Computed values

compound, symmetry, system, functional, remark, highest Γ-point phonon frequency [cm^-1], measured
Ge7Si, P-4m2, -1% uniaxial strain along [100], DFT-r2SCAN, without LO-TO splitting, 403, -
TeF6, Im-3m, at 6 GPa, r2SCAN+D3(BJ), without LO-TO splitting, 765, -
Pt5Ag, P-62m, -, DFT-HSE06, without LO-TO splitting, 185, -
Cd4S2SeTe, P3m1, -3% uniaxial strain along [0001], MACE-MPA-0 (machine-learned potential), without LO-TO splitting, 266, -
TiWGe, P4/nmm, -, PET-OMat-S (machine-learned potential), without LO-TO splitting, 271, -
Y2W, I4/mmm, -, DFT-PBEsol, without LO-TO splitting, 176, -
Sr2IrPt3Tl4, P-4m2, -, PET-OMAD-S (machine-learned potential), without LO-TO splitting, 167, -
V3Te, I-42m, -, PET-OMAD-S (machine-learned potential), without LO-TO splitting, 321, -
Ta2Nb3Ag, Cmmm, -, MACE-MPA-0 (machine-learned potential), without LO-TO splitting, 186, -
In2AlP2Sb, P-3m1, -, PET-OMat-S (machine-learned potential), without LO-TO splitting, 245, -
Ca3Mn2CoRu3Sb6, F222, -, MACE-MPA-0 (machine-learned potential), without LO-TO splitting, 225, -
Au4B4TeSSe6, P1, -, PET-OMAD-S (machine-learned potential), without LO-TO splitting, 650, -
AuGaSnSe4, I-4, -, MACE-MPA-0 (machine-learned potential), without LO-TO splitting, 209, -
CaNi4In2Sn, R-3m, -, PET-OMat-S (machine-learned potential), without LO-TO splitting, 240, -
CuInSiTe4, I-4, -, PBEsol+D3(BJ), without LO-TO splitting, 355, -
ScRuC2, P4/nmm, -, DFT-r2SCAN, without LO-TO splitting, 1213, -
carbon dioxide phase III, -, at 6 GPa, r2SCAN+D3(BJ), without LO-TO splitting, 2417, "CO2 (alpha-CO2 (cubic), Pa-3): highest zone-centre phonon 2344 cm⁻¹ (film, 65 K, infrared transmission spectroscopy)"
VNi, Amm2, -, DFT-PBEsol, without LO-TO splitting, 287, -
CdTa2Mo, P4/mmm, -, DFT-PBEsol, without LO-TO splitting, 228, -
Ag6Cu, C2/m, -, PET-MAD-S 1.6 (machine-learned potential), without LO-TO splitting, 159, -
WCo2Ni, I-4m2, -, SevenNet-l3i5 (machine-learned potential), without LO-TO splitting, 272, -
NaHgTe, C2/m, -, DFT-PBEsol, without LO-TO splitting, 192, -
YSc2As3, I4/mmm, -, DFT-r2SCAN, without LO-TO splitting, 229, -
Mn3Nb2Ru3, Cmmm, -, PET-OMat-S (machine-learned potential), without LO-TO splitting, 261, -